TASK predicts that HfZr2O6 (space group P-31m) has a hole conductivity effective mass (directional harmonic mean) of 1.164 mₑ.

DFT-r2SCAN predicts that CsHSe3 (space group P21) (remark: without LO-TO splitting) has an ω_max(Γ) of 1654 cm-1.

DFT-r2SCAN predicts that Na2LaBiTeS3 (space group Pm) (+1% uniaxial strain along [001]) has a wavenumber of the lowest-lying optical phonon at the Brillouin zone centre (negative if imaginary) of 49.67 cm-1, an average electronic part of the relative permittivity of 6.720 and a directionally averaged long-wavelength refractive index of 2.592.

DFT-HSE06 gives TaNb3CN (space group Cm) a computed E_g of 0.00 eV.

SG4 predicts that Sc2GaN3 (space group Immm) (+2.4% biaxial strain in the (001) plane) has an E_strain of 16.95 meV atom⁻¹ and an average in-plane stress (σ_xx + σ_yy)/2 (tensile > 0) of 10.51 GPa.

DFT (LDA) gives Cu3Sn (space group P63/mmc) a volume per atom of 13.5 A^3/atom. As measured, Cu3Sn (Cmcm) has a volume of 14.27 Å³/atom (293 K, diffraction).

DFT-PBEsol gives Cd3Ga3As3SeS2 (space group Cm) a volume per atom of 24.1 A^3/atom.

DFT (LDA) gives WNi4 (space group I4/m) a mean density of states in a window of roughly ±0.2 eV centred on E_F of 0.889 states/eV per atom.

DFT-PBEsol gives Rh3Al5 (space group Fmm2) a computed E_g of 0.00 eV.

DD-r²SCANH gives FrRb2Ag3P2 (space group R-3m) a computed E_g of 2.33 eV.

optB88-vdW predicts that YTlSe2 (space group P63/mmc) has an effective mass of electrons of 0.40 mₑ.

PET-OMat-S (machine-learned potential) gives MgAu5 (space group P-62m) a wavenumber of the lowest-lying optical phonon at the Brillouin zone centre (negative if imaginary) of 60.96 cm-1.

DFT-PBEsol gives KAlSeTe (space group I212121) (+2.4% uniaxial strain along [010]) an ε_s of 10.3.

LAK gives Lu4Se3S3 (space group Pmc21) a computed E_g of 1.25 eV.

DFT-PBEsol gives Mg4CuAl (space group I422) a volume per atom of 19.2 A^3/atom.

DFT-PBEsol gives Pb2SnSiAs4 (space group I-4) (on the lattice of Cd2SnSiAs4) (remark: without LO-TO splitting) an ω_max(Γ) of 408 cm-1.

DFT-PBEsol predicts that V2O5 (space group C2/m) has a Hill shear modulus of 30.25 GPa, an E_VRH of 77.89 GPa, a Poisson's ratio (Hill) of 0.287, a longitudinal sound velocity v_l (polycrystalline) of 5.753 km/s and a polycrystalline transverse sound velocity of 3.142 km/s.

DFT-r2SCAN gives Hg4Zn3Se2Te5 (space group R3m) (+1.6% biaxial strain in the (11-20) plane) an E_strain of 3.724 meV atom⁻¹ and an average in-plane stress (σ_xx + σ_yy)/2 (tensile > 0) of 1.213 GPa.

MACE-MPA-0 (machine-learned potential) predicts that Ba4SiP (space group P4/mmm) has an enthalpy of formation of -0.55 eV per atom.

MACE-MPA-0 (machine-learned potential) predicts that Sn2Pb2CGe3 (space group Pmm2) (remark: without LO-TO splitting) has an ω_max(Γ) of 362 cm-1.

HSE06+D3(BJ) gives InGaS2 (space group R3m) a volume per atom of 23.0 A^3/atom.

DFT-r2SCAN predicts that MnHfO3 (space group R-3) has a D_calc of 7.721 g/cm3, a mean NN distance of 2.052 Å, an a-axis length of 5.396 Å, a c lattice constant of 14.40 Å and a ⟨d⟩ from the Hf site to its 6 NNs of 2.097 Å.

DFT-r2SCAN predicts that SrCdO2 (space group R-3m) has a c33 of 174.8 GPa, a c44 of 46.35 GPa, a Poisson's ratio (Hill) of 0.329, a longitudinal sound velocity v_l (polycrystalline) of 5.222 km/s, a polycrystalline transverse sound velocity of 2.635 km/s and a Debye temperature from elastic constants of 356.8 K.

MACE-MPA-0 (machine-learned potential) predicts that Sc4RhIn (space group P4/mmm) (remark: without LO-TO splitting) has an ω_max(Γ) of 167 cm-1.